EuSi2 (P6/mmm): theory against experiment

Volume: calculated: r2SCAN meta-GGA 20.39 Å³/atom | measured: 21.24 Å³/atom (diffraction)